Simulation summary

## w-BN (P63mc)
SevenNet-0 (machine-learned potential) results
V/N: 6.0 A^3/atom
experimental value: BN (F-43m): volume 5.91 Å³/atom (diffraction)

## monoclinic Ga3AlAs2P2(010) (Cm), thickness t = 9.8 Å
HSE06@PBE results
calculated energy band gap: 1.54 eV

## CdI2-type MgBr2 (P-3m1), 2D sheet, 2 layers thick
PBE+D3 results
electron affinity χ: 2.33 eV

## ZrSnS2Se2, neutral V_S center in a sheet, 36-site supercell, all Δμ = 0 relative to the elemental phases
DFT (PBE) results
ΔE_f: 0.34 eV